Simulation summary

We ran r²SCAN + SOC on PdSiSe3 (No. 12) (remark: The undoped crystal's own electrons and holes change the coefficient by 10 μV/K or more up to 10¹⁸ per cm³ at 900 K, and the second set's often at heavier doping and lower temperature too. Those values hang on the gap, and on giving electrons and holes the same relaxation time. r2SCAN usually makes a gap too narrow) and found that its S (undoped, third-best conducting axis, 600 K) is 115 μV K⁻¹ and its S (undoped, third-best conducting axis, 900 K) is 130 μV K⁻¹.

When a S vacancy defect (Vac_S) in ScPSe3S (No. 2) is calculated with r²SCAN+rVV10 with HSE06 band edges (remark: further charges may be stable), the N_unpaired (q = +2) is 0.00, the N_unpaired (q = +1) is 1 and the N_unpaired (q = 0) is 0.00.

When Hf8C3N2 (C2/m) is calculated with r²SCAN, the lowest-energy plasmon is 18.88 eV and the energy width ΔE of the hyperbolic window is 0.00 eV.

When LuVO4 (I41/amd) is measured, the band gap is 3.79 eV (normal-incidence reflectance maximum). When zircon-type LuVO4 (I41/amd) (on the r2SCAN structure) is calculated with G0W0@r²SCAN, plus r²SCAN's shift by spin-orbit coupling, the calculated Eg (direct) is 4.90 eV.

We ran r²SCAN on Pd3Hg (I4/mmm) and found that its Vzz(Hg) is -0.01 ×10²¹ V/m².

We ran r²SCAN on Ba2AuZnGe2 (No. 187) and found that its Vzz(Au) is 33.0 ×10²¹ V/m² and its η of the EFG at Au is 0.00.

When ScIr4Ga3 (P4/mmm) is calculated with r²SCAN, the absolute value of the nuclear quadrupole coupling constant of iridium is 195 MHz and the maximum iridium nuclear quadrupole resonance (NQR) frequency is 99.1 MHz.

We ran r²SCAN shifted to the HSE06 gap on Ag5In2F12 (No. 12) and found that its refractive index at 589 nm is 2.69.

We ran r²SCAN on the Mössbauer signal from 189Os nuclei in OsBe3 (No. 139) and found that its isomer shift δ at the Os site referred to the iridium-189 source is -0.20 mm/s, its quadrupole coupling eQV_zz at the Os site is -38.27 mm/s, its Vzz(Os) is -53.7 ×10²¹ V/m² and its η of the EFG at Os is 0.00.

When Fe incorporated on the In sublattice (Fe_In) in In2AlN3 (No. 36) is calculated with r²SCAN with HSE06 band edges, the transition level ε(3+/2+) measured from the VBM is 0.10 eV and the transition level ε(2+/+) measured from the VBM is 0.29 eV.

We ran r²SCAN on Y(HCO2)3 (No. 160) and found that its u_rms of O along c at 298 K is 0.096 Å and its square root of the mean-square displacement (MSD) of O along an axis normal to c at 298 K is 0.111 Å.

When GaCrV3Se8 (R3m) is calculated with r²SCAN + SOC, the magnetic anisotropy energy density is -0.22 MJ/m³ and the MAE is -0.096 meV per magnetic atom.